PBEsol gives α-pentatantalum trisilicide a DOS within ~0.4 eV of E_F of 0.366 states/eV per atom.
PBEsol predicts that NbW2 in Fmmm, No. 69 (remark: without LO-TO splitting) has a highest-frequency Γ mode without LO–TO splitting of 225 cm-1.
PBE predicts that LuFeO3 in P63cm (-2.4% uniaxial strain along [0001]) has an a of 6.102 Å, a length of lattice vector c of 11.12 Å, a density of 7.745 g/cc, a ⟨d_NN⟩ of 1.975 Å, a distance from lutetium to the closest atom in its first coordination shell of 2.217 Å and a maximum first-shell bond length around lutetium of 2.324 Å. As measured, unstrained LuFeO3 (Pnma) has a density of 8.46 g/cm³ (single crystal, X-ray density, X-ray diffraction). As measured, unstrained LuFeO3 (hexagonal, P63cm) has a = 5.993, c = 11.634 Å.
MACE-MPA-0+D3(BJ) (machine-learned potential) predicts that GaAlO3 in R32, No. 155 (R32 order with 29% unlike pairs) has a configurational energy relative to the ordered R32 structure containing 71% unlike pairs of 1.470 meV per atom.
B3LYP predicts that Cu2GaAlO4 in P-3m1, No. 164 (+3.6% biaxial strain in the (10-10) plane) has a calculated smallest valence-to-conduction band gap at the same k-point of 4.124 eV.
PET-OMat-S (machine-learned potential) gives Ba2LaNi3O7 in Pmmm (remark: without LO-TO splitting) a highest-frequency Γ mode without LO–TO splitting of 583 cm-1.
r2SCAN gives a 2D sheet of WMo3O12 (remark: doubtful) an EA of 7.99 eV.
PET-OMat-S (machine-learned potential) predicts that In3GaSb4 in Cm has a formation energy of -0.11 eV per atom.
r2SCAN predicts that BaSrHfSnO6 in Pmmm (+1.6% uniaxial strain along [010]) has a calculated electronic band gap of 4.13 eV.
HSE06@PBE predicts that GaAlN2 in P3m1, No. 156 (-2.25% uniaxial strain along [11-20], other dimensions held) has a calculated electronic band gap of 4.45 eV.
PBEsol predicts that α-cristobalite silicon(IV) oxide has an average volume per atom of 14.6 Å3/atom. In experiments on it, the volume is 14.36 Å³/atom (301 K, diffraction).
r2SCAN gives Co4NiSi10 in Immm, No. 71 (-1.6% biaxial strain in the (001) plane) an a of 3.701 Å, a lattice parameter b of 5.231 Å, a length of lattice vector c of 19.06 Å, a density of 5.177 g/cc, a ⟨d_NN⟩ of 2.277 Å and a distance from cobalt to the closest atom in its first coordination shell of 2.271 Å.
PBEsol predicts that TiIrO4 in Cmmm, No. 65 (+1.5% uniaxial strain along [001], other dimensions held) has a ⟨d_NN⟩ of 1.978 Å, a distance from iridium to the closest atom in its first coordination shell of 1.975 Å and a maximum first-shell bond length around iridium of 1.988 Å.
r2SCAN predicts that LaCuSbO in P4/nmm, No. 129 (remark: doubtful: it includes the strain energy of another functional's geometry) has a formation energy of -1.87 eV per atom.
SevenNet-0 (machine-learned potential) gives SiSn2GeO8 in Cmm2, No. 35 an isotropic shear modulus μ (Hill approximation) of 105.2 GPa, an E_VRH of 267.1 GPa, a VRH Poisson's ratio of 0.269, an aggregate compressional wave velocity V_P of 7.416 km s⁻¹, a transverse acoustic velocity v_T in polycrystalline form of 4.170 km s⁻¹ and a θ_D from elastic constants of 627.7 K.
PET-OMat-S (machine-learned potential) predicts that Sn3Ge3N8 in Pm, No. 6 (-2.25% biaxial strain in the (001) plane, other dimensions held) has a total energy per atom referenced to zero strain of 9.855 meV per atom and an average in-plane stress (tensile positive) of -5.088 GPa.
r2SCAN+D3(BJ) predicts that Hf2Se3Te in P3m1 has a formation energy of -1.22 eV per atom.
revPBE predicts that Mn4FeNiB4 in C2/m, No. 12 (remark: doubtful) has a formation energy of -0.35 eV per atom.
PBEsol predicts that In2GaAlN4 in Pc (+1.6% biaxial strain in the (001) plane) has a calculated electronic band gap of 0.70 eV.
PBE gives wurtzite aluminium antimonide in P6_3mc, No. 186 a density of 4.104 g/cc, a ⟨d_NN⟩ of 2.691 Å, an a of 4.387 Å, a length of lattice vector c of 7.221 Å and a mean distance d_avg of the 4 nearest atoms from the Sb site of 2.694 Å. Experiment gives AlSb (F-43m) a density of 4.26 g/cm³ (300 K).
PBEsol predicts that a sheet of BiInS3 (on the lattice of BiInSe3) has a calculated electronic band gap of 1.09 eV.
PBE gives gallium monophosphide an a of 5.501 Å, a density of 4.017 g/cc and a ⟨d_NN⟩ of 2.382 Å. Measurements on it find a = 5.44 Å (zincblende, 298 K) and a density of 4.15 g/cm³ (zincblende).
revPBE predicts that CoFe in R-3m, No. 166 (on the lattice of PtFe) has a net magnetization of 2.27 μ_B/atom. In experiments on unstrained CoFe (ordered CsCl type, Pm-3m), the saturation moment per atom is 2.5 μB (298 K, atomically ordered, approximate value).
rev-vdW-DF2 predicts that Mo3VS7Se in P3m1, No. 156 has a DOS within ~0.4 eV of E_F of 0.179 states/eV per atom, a spin polarization around the Fermi energy of -16.99 % and a largest atomic spin magnetic moment of 0.688 μ_B.